At the SevenNet-l3i5 (machine-learned potential) level, BaPbZrHfO6 in Pmm2 shows a volume of 15.0 Å^3/atom.

At the PET-OMat-S (machine-learned potential) level, Ti3W2VN6 in Amm2 (at 4 GPa) shows a volume of 9.5 Å^3/atom.

According to MACE-MPA-0 (machine-learned potential), MgZn5O6 in Cm has a volume of 12.4 Å^3/atom.

According to PBEsol, Ru3IrO8 in C2/m (-0.75% biaxial strain in the (001) plane) has a volume of 10.3 Å^3/atom.

According to SevenNet-l3i5 (machine-learned potential), SrMn4O8 (strontium manganese oxide) in R-3m has a volume of 14.5 Å^3/atom.

According to PET-MAD-S 1.6 (machine-learned potential), NbMoCN in R3m has a volume of 10.8 Å^3/atom.

At the PET-OMat-S (machine-learned potential) level, cubic perovskite strontium cobaltite ((001) in-plane biaxial strain of -1%) shows a volume of 11.5 Å^3/atom. Experimentally, unstrained SrCoO3 (Pm-3m) has a volume of 11.23 Å³/atom (diffraction).

According to optB88-vdW, β-mercury (remark: doubtful: it relaxed to a cell whose proportions differ from the given one's by over 8%) has a volume of 29.1 Å^3/atom. Experimentally, Hg (P21/c) has a volume of 45.13 Å³/atom (diffraction).

According to PBEsol, Si7C in P-43m ((111) in-plane biaxial strain of +0.8%) has a volume of 17.4 Å^3/atom.

At the PET-OMAD-S (machine-learned potential) level, Al2PAs in P3m1 shows a volume of 21.6 Å^3/atom.

At the PBEsol level, intermetallic Co2Pd in Immm shows a volume of 11.9 Å^3/atom.

At the PW91 level, lead telluride (PbTe) in P6_3/mmc shows a volume of 43.4 Å^3/atom. As measured, PbTe (Fm-3m) has a volume of 33.61 Å³/atom (298 K, diffraction).

At the PBE level, GaIn5N6 (gallium indium nitride) in P3m1 ((11-20) in-plane biaxial strain of -1.5%) shows a volume of 15.1 Å^3/atom.

At the r2SCAN level, NaSrIn3P4 (sodium strontium indium phosphide) in P-43m ((001) in-plane biaxial strain of +3%) shows a volume of 28.5 Å^3/atom.

At the PBEsol level, CoNi3GeSi3 in Pm (at 3 GPa) shows a volume of 11.8 Å^3/atom.

At the vdW-DF-cx level, γ-silver sulfide iodide shows a volume of 23.0 Å^3/atom. Experiment gives it a volume of 23.06 Å³/atom (diffraction).

At the PET-OMAD-S (machine-learned potential) level, BaCaHf2O6 (barium calcium hafnium oxide) in P4/mmm (under 6 GPa pressure) shows a volume of 13.4 Å^3/atom.

At the r2SCAN level, α-quartz SiO2 in P3221 shows a volume of 12.6 Å^3/atom. Experimentally, SiO2 (P3221) has a volume of 12.56 Å³/atom (diffraction).

According to PBEsol, SnGe3 (tin germanide) in P-4m2 ((110) in-plane biaxial strain of +2%) has a volume of 26.3 Å^3/atom.

At the r2SCAN level, AlGaNP in Pm shows a volume of 15.3 Å^3/atom.

According to GFN1-xTB (tight binding), SnSi2Ge3 in P3m1 (+1.6% uniaxial strain parallel to [1-100]) has a volume of 24.9 Å^3/atom.

At the PBE level, Co3Al9Si (cobalt aluminum silicide) in P6_3/mmc shows a volume of 13.8 Å^3/atom.

At the optB88-vdW level, PtSSe in C2/m ((010) in-plane biaxial strain of +4.5%) shows a volume of 22.1 Å^3/atom.

According to PBE, Co2NI in P-4m2 has a volume of 16.5 Å^3/atom.

According to SevenNet-0 (machine-learned potential), Pb2AsVO6 in Pmm2 (remark: doubtful: it relaxed to a cell whose proportions differ from the given one's by over 8%) has a volume of 14.8 Å^3/atom.

At the SevenNet-l3i5+D3(BJ) (machine-learned potential) level, Ge2CO6 in C2 (+1.6% biaxial strain in the (001) plane) shows a volume of 11.6 Å^3/atom.

According to WC, ZnTe in F-43m (-0.5% biaxial strain in the (001) plane) has a volume of 27.9 Å^3/atom. When unstrained ZnTe (F-43m) is measured, the volume is 28.22 Å³/atom (diffraction).

According to LDA, hafnium germanate (HfGeO4) in Cmmm has a volume of 10.7 Å^3/atom. As measured, HfGeO4 (I41/a) has a volume of 10.34 Å³/atom (diffraction).

At the PBE level, LiAg3Cl4 in P-43m shows a volume of 25.9 Å^3/atom.

According to rigid-ion Morse (force field), magnesium orthogermanate (Mg2GeO4) in Fd-3m ((110) in-plane biaxial strain of +1%) has a volume of 10.5 Å^3/atom. As measured, unstrained Mg2GeO4 (Fd-3m) has a volume of 10.01 Å³/atom (diffraction).

According to PBE, ZrMo2N3 in C2/m has a volume of 10.8 Å^3/atom.

According to r2SCAN+D3(BJ), Se5S in P1 (-1% uniaxial strain parallel to [001]) has a volume of 26.7 Å^3/atom.